First-principles data

NbW in R3̄m by SevenNet-0 (machine-learned potential) (remark: doubtful: it relaxed to a cell whose proportions differ from the given one's by over 8%) => mean atomic volume 17.6 Å³ per atom
Li₂InPb in P6₃/mmc by r2SCAN => mean atomic volume 24.8 Å³ per atom
In₂Ga₃N₅ in R3m, -1.2% biaxial strain in the (0001) plane by PBEsol => mean atomic volume 12.8 Å³ per atom
Sn₃Ge₂SiN₈ in C2/m, +2% uniaxial strain along [001] by PET-OMat-S (machine-learned potential) => mean atomic volume 11.7 Å³ per atom
A15 Ti₃Ir by PBE => mean atomic volume 15.7 Å³ per atom; vs expt.: volume = 15.71 Å³/atom (diffraction)
ZnAl2O4 spinel in Fd-3m, +1.5% uniaxial strain along [111] by PBEsol => mean atomic volume 9.6 Å³ per atom; vs expt.: unstrained ZnAl2O4 (Fd-3m): volume = 9.44 Å³/atom (diffraction)
GaAlO3 in Cm, at 20 GPa by PBE => mean atomic volume 8.9 Å³ per atom
HfSi₂Ge₃ in Cm by PET-OMAD-S (machine-learned potential) => mean atomic volume 19.9 Å³ per atom
AlInN₂ in Cm, +1.5% biaxial strain in the (001) plane by r2SCAN => mean atomic volume 13.0 Å³ per atom
Nb₅C₂N₃ in R3̄m, +3% biaxial strain in the (10-10) plane by PET-OMAD-S (machine-learned potential) => mean atomic volume 11.1 Å³ per atom
FePt₂Ge₂ in Cmcm by PBE => mean atomic volume 16.2 Å³ per atom
InAg₃O₂ in R3̄m by r2SCAN+D3(BJ)-ATM => mean atomic volume 18.6 Å³ per atom
GaBP2 in P-4m2 by r2SCAN => mean atomic volume 15.6 Å³ per atom
Ti₂MoAl in Fm3̄m by rev-vdW-DF2 => mean atomic volume 15.9 Å³ per atom
Bi₆Te₅Se in P3m1, +1% uniaxial strain along [1-100] by PBE+D3(BJ) => mean atomic volume 33.0 Å³ per atom
TaWS₄ in P6̄m2 by optB88-vdW => mean atomic volume 18.9 Å³ per atom